Computed values

Task: estimate the DFT (PBEsol) result for a neutral Ir-site vacancy (VIr) (site 1 of 2) in BaLa₈Ir₄ in P-1, no. 2 (26-atom cell, from the pure elements).
Answer: formation energy 2.1 eV

Q: What does hybrid DFT (HSE06) give for a Mg-on-Cu substitution (MgCu) in Cu₂HgGeS₂Te₂ in Fmm2, no. 42 (1 in 8)?
A: The substitutional energy is -1.0 eV.

Q: What does hybrid DFT (HSE06) give for the HgSnBi₂ (110) surface in Fm-3m, no. 225 (5.4 Å film) (remark: doubtful: it includes the strain energy of another functional's geometry)?
A: The γ_surf is 0.1 J m⁻².

Task: estimate the DFT-LDA result for Ga₂Al₃N₅ in I4/mmm, no. 139.
Answer: calculated electronic band gap 1.8 eV
Experiment gives Al0.6Ga0.4N (alloy, wurtzite, P63mc) a band gap of 4.72 eV (film, 295 K, optical transmission).

Task: estimate the r2SCAN-L result for Co substituting for Ni in L12 MnNi3 in Pm-3m (1 in 24).
Answer: DOS near EF (about ±0.4 eV) 0.912 states/eV per atom, spin polarisation of the electronic states near the Fermi level 6.19 %, total spin magnetic moment of the cell 40.72 Bohr magnetons and highest spin magnetic moment among all atomic sites 3.347 Bohr magnetons

Q: What does hybrid DFT (HSE06) give for an Ag-on-Au substitution (AgAu) (site 3 of 4) in Pd₃Au₈ in C2/m, no. 12 (1 in 24)?
A: The substitutional energy is -0.1 eV.

Q: What does BEEF-vdW give for a Pd-on-Si substitution (PdSi) in Zr₂Si in I4/mcm, no. 140 (1 in 8) (remark: doubtful: it includes the strain energy of another functional's geometry)?
A: The substitutional energy is 1.5 eV.

Q: What does DFT (PBEsol) give for a Cd-on-Al substitution (CdAl) (site 3 of 3) in InGaAl₂P₄ in P-4m2, no. 115 (1 in 8)?
A: The substitutional energy is 1.8 eV.

Q: What does hybrid DFT (HSE06) give for the AlB2-type YB₂ (10-11) surface (11.4 Å film)?
A: The calculated electronic band gap is 0.0 eV.
As measured, bulk YB2 (P6/mmm) has a band gap of 0 eV (metallic, no gap).

Q: What does DFT-LDA give for the Na₂CdSTe (11-20) surface in P3m1, no. 156 (11.4 Å film)?
A: The EA is 3.4 eV.

Task: estimate the HISS+SOC result for the (0001) surface of Au2Ga2Sb in P63/mmc (6.4 Å film).
Answer: calculated electronic band gap 0.0 eV

Q: What does DFT (PBEsol) give for Fe₂Co₃ in R-3m, no. 166 (remark: not the ground state)?
A: The magnetic moment is 1.7 μ_B/atom.

Q: What does hybrid DFT (HSE06) give for Co5NiB2 in C2 (remark: doubtful: it includes the strain energy of another functional's geometry)?
A: The Ni₃B–Co₃B mixing energy (I-42m endmembers as reference) is -7.130 meV atom⁻¹.

Q: What does DFT-LDA give for a Cu-on-Ni substitution (CuNi) (6-fold site) in Ni₂AgAl₃ in P3m1, no. 156 (1 in 8)?
A: The DOS near EF (about ±0.4 eV) is 0.498 states/eV per atom.

Q: What does SevenNet-l3i5 (machine-learned potential) give for an Y-on-Ca substitution (YCa) in brownmillerite-type Ca₂Al₂O₅ (1 in 8)?
A: The substitutional energy is 0.3 eV.

Q: What does AM05 give for W substituting for Cd in CdAs2 in I4122 (1 in 8) (remark: doubtful: the moment doesn't fit the electron count, so bands are partly filled on this k-mesh)?
A: The total spin magnetic moment of the cell is 1.852 Bohr magnetons and the highest spin magnetic moment among all atomic sites is 1.334 Bohr magnetons.

Task: estimate the hybrid DFT (HSE06) result for Cd substituting for Nb (3-fold site) in Ba5Nb4O15 in P-3m1 (1 in 4).
Answer: calculated energy separation between the highest filled and lowest empty states 2.002 eV, total spin magnetic moment of the cell 3 Bohr magnetons and highest spin magnetic moment among all atomic sites 0.851 Bohr magnetons

Q: What does DFT (r2SCAN) give for the Ta₂AgAl₃ (10-10) surface in P6₃/mmc, no. 194 (13.4 Å film)?
A: The E_vac − EF is 4.3 eV.

Q: What does SevenNet-0 (machine-learned potential) give for neutral Ge on the Mo site (GeMo) (next to 10 Si) in W₂Mo₂GeSi₇ in P4mm, no. 99 (48-atom cell, from the pure elements)?
A: The formation energy is 2.5 eV.

Task: estimate the DFT (r2SCAN) result for the (100) surface of Y2Sc2Ge2N in I4/mmm (6.4 Å film).
Answer: avg. NN distance rNN 2.475 angstrom, z_max − z_min of the slab's atomic positions 4.582 angstrom and minimum interatomic distance 2.149 angstrom

Q: What does DD-r2SCANH give for a neutral O-site vacancy (VO) (next to 1 Mg, 1 Si and 2 Zn) in MgZn₃Si₂O₈ in Imm2, no. 44 (28-atom cell)?
A: The calculated widest DOS gap near the Fermi level EF is 3.553 eV and the calculated energy separation between the highest filled and lowest empty states is 3.553 eV.

Task: estimate the DFT (r2SCAN) result for neutral Ag on the Si site (AgSi) in SrAg₂Si₂ in I4/mmm, no. 139 (25-atom cell).
Answer: mean outward NN displacement Δr around the defect 0.182 angstrom and maximum change in position of a host atom 0.210 angstrom

Task: estimate the r2SCAN+D3(BJ) result for 1T-TiSe₂.
Answer: a-axis lattice constant 3.533 angstrom, c-axis length 6.040 angstrom, ρ_calc 5.234 g/cm^3, avg. NN distance rNN 2.546 angstrom and average bond length from Ti to its 6 closest atoms 2.546 angstrom
Experiment gives it a = 3.54, c = 6.007 Å (hexagonal) and a density of 5.26 g/cm³ (hexagonal).

Q: What does DFT (PBEsol) give for Fe4As4SbP3 in Cm?
A: The ΔEf is -0.4 eV/atom.

Q: What does SevenNet-l3i5 (machine-learned potential) give for the Al₄GaP₃As₂ (010) surface in Cm, no. 8 (7.8 Å film)?
A: The γ_surf is 0.8 J m⁻².

Q: What does DFT (r2SCAN) give for a neutral O self-interstitial (Oᵢ) in VNbO₄ in Pmma, no. 51 (24-atom cell)?
A: The maximum change in position of a host atom is 0.500 angstrom.

Q: What does r2SCAN+D3(BJ) give for a 2D form of InGa₅Se₅S in Cm, no. 8 (2 layers) (remark: doubtful)?
A: The EA is 3.7 eV.

Q: What does PET-MAD-S 1.6 (machine-learned potential) give for Zr₅Cu₂Al in I4/mmm, no. 139?
A: The bulk modulus K is 105 GPa.

Task: estimate the HISS result for a neutral Eu interstitial in EuTaO4 in C2/c (24-atom cell).
Answer: total spin magnetic moment of the cell 33 Bohr magnetons and highest spin magnetic moment among all atomic sites 6.679 Bohr magnetons

Q: What does DFT (PBEsol) give for HfTi₂C₃ in I4/mmm, no. 139?
A: The lowest q = 0 optical phonon frequency ν_opt (minus sign if imaginary) is 180.2 1/cm.

Task: estimate the optB88-vdW result for a neutral I vacancy in Mo3Se3I in R-3 (28-atom cell).
Answer: DOS near EF (about ±0.4 eV) 0.504 states/eV per atom

Task: estimate the AM05 result for a (100)-cut slab of VRh₂ (about 10 Å thick, with Ni for the outermost Rh).
Answer: DOS near EF (about ±0.2 eV) 1.129 states/eV per atom